First-principles data

Calculations on MoTaN2 (P-3m1) with PBE yield a volume of 10.5 Å³ per atom.

Calculations on Nb3MoRu5Co3 (Pmm2) (+1% uniaxial strain along [001]) with revTPSS yield a volume of 13.8 Å³ per atom.

With PBE, we obtain for CdAlZr4 (P-6m2) a volume of 21.6 Å³ per atom.

Calculations on tetragonal rutile vanadium(IV) oxide with SevenNet-0 (machine-learned potential) (remark: doubtful: it relaxed to a cell whose proportions differ from the given one's by over 8%) yield a volume of 10.3 Å³ per atom. As measured, it has a volume of 9.77 Å³/atom (diffraction).

With PBE, we obtain for Ge5C (I-4m2) a volume of 19.7 Å³ per atom.

Calculations on Hg2SeTe (R3m) (-1% uniaxial strain along [0001]) with PBE+D3 yield a volume of 32.3 Å³ per atom.

With MACE-MPA-0 (machine-learned potential), we obtain for Nb2Hf3O10 (I4/mmm) a volume of 10.8 Å³ per atom.

Calculations on Sb5AsSe3Te3 (P3m1) with PBE+D3(BJ) yield a volume of 27.9 Å³ per atom.